Simulation summary

Task: estimate the r2SCAN meta-GGA result for ZnGeP2 in C2, No. 5.
Answer: bulk modulus 85 GPa
In the lab, ZnGeP2 (I-42d) shows a bulk modulus of 79 GPa (energy-dispersive x-ray diffraction in a diamond anvil cell).

Task: estimate the HISS result for the (10-11) surface of Ni3Sn2 in R-3m (13.2 Å film) (remark: doubtful: it includes the strain energy of another functional's geometry).
Answer: surface energy 1.41 J/m²

Task: estimate the r2SCAN meta-GGA result for a (11-20)-oriented LaK3Br6 surface in R-3, No. 148 (8.2 Å slab).
Answer: electron affinity 2.23 eV

Task: estimate the MACE-MPA-0 (machine-learned potential) result for a (100)-oriented MnLaSi surface in P4/nmm, No. 129 (10.0 Å slab).
Answer: surface energy 0.96 J/m²

Q: What does r2SCAN meta-GGA give for a thin (110)-oriented layer of Al4Ga2Ba (≈9-Å-thick layer with the outermost Ga substituted by In, indices in the ordered crystal's lattice basis)?
A: The work function is 3.90 eV.

Task: estimate the GGA-PBEsol result for SnFeMnF6 in C2, No. 5.
Answer: largest spin moment on one atom 4.330 μB

Q: What does DFT-LDA give for Pt4SnSe10 in P-3m1, No. 164?
A: The density of states within about 0.4 eV of the Fermi level is 0.243 states/eV per atom.

Q: What does r2SCAN+D3(BJ) give for a (11-20)-oriented ZnHgSSe surface in R3m, No. 160 (8.1 Å slab) (remark: doubtful: it includes the strain energy of another functional's geometry)?
A: The surface energy is 0.32 J/m².

Q: What does r2SCAN meta-GGA give for a (100)-oriented NiCaO3 surface in I4/mcm, No. 140 (5.0 Å slab)?
A: The net moment is 0.01 μB per atom.

Task: estimate the r2SCAN meta-GGA result for a Rh_Ni center in B2 MnNi (1 of 16 replaced).
Answer: substitution energy -0.44 eV

Q: What does r2SCAN+rVV10 give for NiCo3Mn4 in P4/mmm, No. 123 (remark: doubtful: it includes the strain energy of another functional's geometry)?
A: The energy of formation is -0.22 eV per atom.

Q: What does PET-OMAD-S (machine-learned potential) give for a neutral V_Si center (4-fold site) in NiPtTi2Si2 in R3m, No. 160 (24-atom simulation cell, with respect to the elemental phases)?
A: The defect formation energy is 4.05 eV.

Q: What does r2SCAN meta-GGA give for Sn2Zn2Sr in P21/m, No. 11?
A: The volume is 24.2 Å³ per atom.

Task: estimate the r2SCAN meta-GGA result for a neutral V_Ba center in Ti3SrBa2O9 in Cmm2, No. 35 (30-atom supercell).
Answer: computed widest gap near the Fermi level 2.445 eV and computed gap between filled and empty levels 0.000 eV

Task: estimate the HSE06 hybrid DFT result for a (110)-oriented Al2CuCo surface in Fm-3m, No. 225 (6.1 Å slab) (remark: doubtful: it includes the strain energy of another functional's geometry).
Answer: surface energy 1.56 J/m²

Q: What does TM give for Mo6C2AsP in Amm2, No. 38 (remark: doubtful: it includes the strain energy of another functional's geometry)?
A: The energy of mixing from Mo3CAs and Mo3CP in the Cmcm structure is 8.392 meV/atom.

Task: estimate the MS1 result for IrTe5 in C2/m, No. 12.
Answer: density of states within about 0.2 eV of the Fermi level 0.480 states/eV per atom

Q: What does PET-MAD-S 1.6 (machine-learned potential) give for a (0001)-oriented Sn2Ta surface in P6422, No. 181 (12.3 Å slab)?
A: The surface energy is 1.20 J/m².

Task: estimate the r2SCAN meta-GGA result for HgNi5 in Cmmm, No. 65 (remark: doubtful).
Answer: net moment 0.49 μB per atom

Q: What does N12-SX give for Be2Mg4TeSe2S3 in Cm?
A: The computed band gap is 2.67 eV.

Q: What does r2SCAN meta-GGA give for a Rh_Co center (site 1 of 3) in Ni3Co5 in Cmmm, No. 65 (1 of 20 replaced)?
A: The lattice constant a is 6.973 Å, the lattice constant b is 7.129 Å, the lattice constant c is 3.470 Å, the mean distance from the doped site to its 12 nearest neighbours is 2.527 Å and the change in volume per atom is 1.265 %.

Task: estimate the MS-PBEl result for MoSTe in Pmmn, No. 59.
Answer: computed smallest direct gap 1.075 eV

Task: estimate the r2SCAN meta-GGA result for a Pd_Pb center in galena (PbS) (1 of 16 replaced).
Answer: substitution energy 2.55 eV

Q: What does r2SCAN meta-GGA give for a Te_Sb center (site 3 of 3) in In8As3Sb5 in P-1, No. 2 (dopant: Te, 20%)?
A: The density of states within about 0.4 eV of the Fermi level is 0.461 states/eV per atom.

Task: estimate the HSE06 hybrid DFT result for CsRbV2N4 in F-43m.
Answer: shear modulus (Hill average) 48.40 GPa, Young's modulus (Hill average) 128.0 GPa, highest zone-centre vibration of the computed cell 1092 cm⁻¹, Poisson's ratio (Hill average) 0.323, longitudinal speed of sound in a polycrystal 6.437 km/s and transverse speed of sound in a polycrystal 3.293 km/s

Task: estimate the PET-OMat-S+D3(BJ) (machine-learned potential) result for a neutral Ca interstitial in CaH2O2 in P-3m1 (70-atom cell, from the pure elements).
Answer: defect formation energy -1.17 eV

Q: What does HSE12 give for a (101)-oriented ZnIr2Sc3 surface in P4/mmm, No. 123 (12.1 Å slab) (remark: doubtful: it includes the strain energy of another functional's geometry)?
A: The surface energy is 2.20 J/m².

Task: estimate the WC result for a (010)-oriented ZnMgSe2 surface in Pmc21, No. 26 (21.3 Å slab).
Answer: electron affinity 4.00 eV

Q: What does GGA-PBEsol give for Li2Ba2ThS5 in C2/m?
A: The hole mass (harmonic mean over directions) is 0.678 m_e.

Task: estimate the GGA-PBEsol result for a (010)-oriented Pb2CaTe3 surface in Immm, No. 71 (6.4 Å slab).
Answer: ionization potential 4.52 eV

Q: What does SevenNet-0 (machine-learned potential) give for Nb2WMo in F-43m?
A: The longitudinal speed of sound in a polycrystal is 5.076 km/s, the transverse speed of sound in a polycrystal is 1.760 km/s and the elastic Debye temperature is 231.6 K.

Q: What does DD-RSH-CAM give for ZrSiO4 in I41/amd?
A: The computed band gap is 8.09 eV.
Measurements on ZrSiO4 (I41/amd) find a band gap of 6.5 eV (body-centred tetragonal, approximate experimental value).